formula, symmetry, system, method, remark, result, experiment
AlPt2, P6_3/mmc, -, SevenNet-l3i5 (machine-learned potential), -, formation energy per atom -0.82 eV per atom, AlPt2 (Pmma): formation enthalpy -264 kJ/mol (quoted from the de Boer 1988 and Pretorius 1991 compilations)
RuPtP2F2, P3m1, at 1.5 GPa, DFT-LDA, -, calculated smallest valence-to-conduction band gap at the same k-point 1.026 eV, -
Al2TiLa3O9, P4/mmm, +2% uniaxial strain along [110], vdW-DF, -, electronic DOS in a window of about ±0.4 eV centered on the Fermi energy 0.210 states/eV per atom; spin polarization near EF 35.54 %; maximum local spin moment 0.476 Bohr magnetons, -
simple cubic antimony, -, -, DFT-LDA, -, volume per atom 27.9 Å³ per atom, volume 31.55 Å³/atom (diffraction)
zirconium nitride, Fm-3m, on the lattice of InN, DFT-LDA, -, compression modulus 224 GPa, unstrained ZrN (Fm-3m): bulk modulus 248 GPa
Mn2SeTe, P-6m2, -0.8% biaxial strain in the (0001) plane, rev-vdW-DF2, -, maximum local spin moment 3.918 Bohr magnetons, -
Cd2Ru2LaB, P4/mmm, -, GGA-PBEsol, -, lowest optical phonon frequency at Γ (imaginary shown as negative) 61.61 cm^-1, -
Nb2Ta2TiN5, I4/mmm, -, PET-OMAD-S (machine-learned potential), -, compression modulus 302 GPa, -
Hg2ZnS3, P3m1, -, MACE-MPA-0 (machine-learned potential), -, VRH shear modulus G 17.65 GPa; VRH Young's modulus 47.61 GPa; c11 78.09 GPa; c12 37.66 GPa; c13 35.82 GPa; c33 98.85 GPa, -
SnHfPb2O6, I4mm, -, MACE-MPA-0+D3(BJ) (machine-learned potential), -, lowest optical phonon frequency at Γ (imaginary shown as negative) -96.54 cm^-1, -
hexagonal close-packed titanium, -, -, r²SCAN, -, volume per atom 17.3 Å³ per atom, volume 17.66 Å³/atom (diffraction)
niobium dioxide, I4_1/amd, -1% biaxial strain in the (110) plane, r²SCAN, -, ε⊥ (normal to the (110) plane) 0.779 %, -
NbScS4, P-6m2, -, PBE+D3(BJ), -, volume per atom 19.3 Å³ per atom, -
Sn3ZnO4, Pmm2, -, PBE+D3, -, formation energy per atom -1.15 eV per atom, -
RuFe, Pm-3m, -, PET-OMat-S (machine-learned potential), not the ground state, compression modulus 183 GPa, -
Zn3Ca2Ba2HgO8, P4/mmm, -0.8% uniaxial strain along [100], PET-OMAD-S (machine-learned potential), -, "strain-induced change in total energy 0.248 meV per atom; σ (uniaxial, tension positive) -0.694 GPa", -
VWHf2O8, Cmmm, +2% biaxial strain in the (100) plane, r2SCAN+rVV10, -, net magnetization 0.25 μ_B/atom, -
Cs2MoNaF6, Fm-3m, "+2.4% biaxial strain in the (111) plane, other dimensions held", optB86b-vdW, -, calculated band-gap energy 1.92 eV, -
Al3CuNi, I4mm, -, GGA-PBEsol, -, lattice parameter a 2.804 Å; cell length c 16.79 Å; theoretical density 5.114 g/cm3; mean nearest-neighbor separation 2.517 Å, -
Pt2Ti2SSe7, P3m1, -, DFT-LDA, -, electronic DOS in a window of about ±0.4 eV centered on the Fermi energy 0.322 states/eV per atom, -
Ga3Sc, Pm-3m, on the lattice of LuGa3, GGA-PBE, -, electronic DOS in a window of about ±0.2 eV centered on the Fermi energy 0.438 states/eV per atom; avg. Fermi velocity vF 6.846 10⁵ m/s; directionally averaged bare plasma frequency 6.855 eV; direction-averaged resistivity scaling figure of merit (ρ0λ) 8.950 10⁻¹⁶ Ω m², -
PtTe, R-3m, +1% biaxial strain in the (0001) plane, PBE+D3(BJ), -, volume per atom 22.3 Å³ per atom, unstrained PtTe (R-3m): volume 22.65 Å³/atom (diffraction)
CdMgTe2, P3m1, -, GGA-PBE, doubtful, static relative permittivity 9.7, -
A15 AuTa3, Pm-3n, -1.5% biaxial strain in the (110) plane, EAM (force field), -, volume per atom 18.7 Å³ per atom, unstrained AuTa3 (Pm-3n): volume 17.78 Å³/atom (diffraction)